Simulation summary

GW (G0W0@PBE) gives CsPbCl2Br perovskite (P4/mmm) a computed bandgap of 2.71 eV. As measured, CsPbCl2Br (alloy, Pnma) has a band gap of 2.88 eV.
r²SCAN+rVV10 predicts that B6Al2P7As (P3m1) has a computed bandgap of 0.00 eV.
DFT (PBEsol) gives YScInN3 (Imm2) a static k value of 52.9.
r2SCAN meta-GGA gives AlSb (remark: doubtful: the k-points may have missed a band edge, or a crossing of bands) a computed bandgap of 1.52 eV. When it is measured, the band gap is 1.63 eV (300 K, bulk).